With HSE06, we obtain for antiferroelectric PbZrO₃ (+3% biaxial strain in the (001) plane) a maximum distance from Zr to its first-shell neighbors of 2.387 Å and a strain along the (001) plane normal of -1.824 %.
Calculations on ordered BBr₁.₅I₁.₅ (Pm) (at 8 GPa) with DD-RSH-CAM yield a calculated VBM–CBM gap of 3.3 eV.
With rVV10, we obtain for Mo3VS8 (Pmm2) (remark: without LO-TO splitting) a top zone-centre optical mode of 436 cm^-1.
Calculations on TiAlN₂ (Cm) with r²SCAN yield an average volume per atom of 11 Å³ per atom.
Calculations on FeSeO (P21/c) (+2.4% biaxial strain in the (100) plane, other dimensions held) with PBEsol yield an energy relative to the unstrained structure of 16.81 meV atom⁻¹ and a ⟨σ∥⟩ (tension positive) of 9.130 GPa.
Calculations on TaPtS₄ (P2/m) with rev-vdW-DF2 yield a density of states within about 0.2 eV of the Fermi energy of 0.556 states/eV per atom.
With PBEsol, we obtain for Mg₄CdHgS₆ (P2/m) (remark: without LO-TO splitting) a top zone-centre optical mode of 356 cm^-1.
With PET-MAD-S 1.6 (machine-learned potential), we obtain for MgPb₄SSe₄ (I4/m) a heat of formation of -0.8 eV per atom.
With PBEsol, we obtain for La₃Rh₂CdGa₂ (Amm2) a density of states within about 0.2 eV of the Fermi energy of 0.795 states/eV per atom, a VRH shear modulus G of 20.17 GPa, a VRH Young's modulus of 55.34 GPa, a polycrystalline Poisson's ratio ν (Hill average) of 0.372, a polycrystalline longitudinal sound velocity of 3.543 km/s and a speed of sound (shear waves, polycrystal) of 1.601 km/s.
Calculations on Ga4B3As7 (R3m) (+1% biaxial strain in the (0001) plane) with HSE06 yield a strain along the (0001) plane normal of -0.356 %.
With r²SCAN, we obtain for ordered Zr₀.₇₅Ti₀.₂₅Bi (P3m1) an average volume per atom of 26 Å³ per atom.
With MACE-MPA-0 (machine-learned potential), we obtain for UAu2B2C (I4/mmm) a compression modulus of 167 GPa.
Calculations on Rh2NiCuAl4 (Amm2) (at 10 GPa) with OFR2 (remark: doubtful: the average over energy may be far from the value at the Fermi level itself, and can even change the other way) yield a density of states within about 0.2 eV of the Fermi energy of 0.366 states/eV per atom.
Calculations on NbPt₂Se₃Te₃ (P3m1) with v2-sregTM yield a calculated VBM–CBM gap of 0.0 eV.
Calculations on Bi4Ti3O12 (I4/mmm) with WC yield a calculated VBM–CBM gap of 1.5 eV. Experimentally, Bi4Ti3O12 (phase not stated) has a band gap of 3.1 eV.
With PBEsol+SOC, we obtain for Ni₅Cu₃ (Cmmm) a magnetic moment of 0.2 μ_B/atom.
With PBEsol, we obtain for Mg2HfZrRh2Ga2 (Fmm2) (remark: doubtful) a relative energy taking the P-4m2 atomic ordering with 100% unlike-species pairs as zero of 28.74 meV atom⁻¹.
With r2SCAN+rVV10, we obtain for LiNbO3-type MgTiO₃ (R3c) a harmonic average of the effective mass of holes over crystal directions of 1.946 m_0.
Calculations on NbMoCu₃Al₃ (Pmm2) (-2.4% uniaxial strain along [001]) with HSE06 yield a density of states within about 0.2 eV of the Fermi energy of 0.360 states/eV per atom.
With PBEsol, we obtain for Ti₂SC (P6₃/mmc) an average volume per atom of 12 Å³ per atom. When it is measured, the volume is 12.49 Å³/atom (diffraction).
With WC, we obtain for TaCo₄Au (F-43m) (no spin) a density of states within about 0.2 eV of the Fermi energy of 1.834 states/eV per atom.
With r²SCAN, we obtain for Mg₂In₃ (R-3m) (-4.5% biaxial strain in the (11-20) plane) a density of states within about 0.2 eV of the Fermi energy of 0.319 states/eV per atom, an energy relative to the unstrained structure of 20.59 meV atom⁻¹ and a ⟨σ∥⟩ (tension positive) of -3.158 GPa.
With HSE06+D3, we obtain for C₃H₃N₇O₃ (P-1) a calculated minimum vertical band gap of 4.454 eV and a harmonic average of the effective mass of holes over crystal directions of 4.260 m_0.
Calculations on In2AlP3 (C2/m) (+2.25% biaxial strain in the (001) plane, other dimensions held) with r²SCAN yield a density of states within about 0.2 eV of the Fermi energy of 0.307 states/eV per atom, an energy relative to the unstrained structure of 9.153 meV atom⁻¹ and a ⟨σ∥⟩ (tension positive) of 3.327 GPa.
With rVV10, we obtain for C13H6F4O4Se (P212121) a calculated VBM–CBM gap of 2.4 eV.
Calculations on PbHg₄SeTe₄ (Imm2) with r²SCAN yield an average electron effective mass of 0.30 m_0.
With PET-MAD-S 1.6 (machine-learned potential), we obtain for Au₂CuTiTe₄ (I-42m) an average volume per atom of 29 Å³ per atom.
With HSE06+D3, we obtain for C₃H₉ClSi (P2₁/m) an average volume per atom of 11 Å³ per atom. When it is measured, the volume is 11.72 Å³/atom (157 K, diffraction).
With PBEsol, we obtain for La₆UO₁₂ (R-3) (+1.5% biaxial strain in the (0001) plane, other dimensions held) (remark: doubtful: two programs disagree under PBEsol) a harmonic average of the effective mass of holes over crystal directions of 3.471 m_0.
Calculations on WSnO₄ (Pnna) with r2SCAN+rVV10 (remark: doubtful) yield a harmonic average of the effective mass of holes over crystal directions of 2.212 m_0.
Calculations on HfZrTiSe₆ (Cm) (on the lattice of HfZrTiS6) with LDA yield a density of states within about 0.2 eV of the Fermi energy of 0.201 states/eV per atom.
Calculations on Zr₇W₆O₃₀ (P3) with r²SCAN yield a heat of formation of -2.9 eV per atom.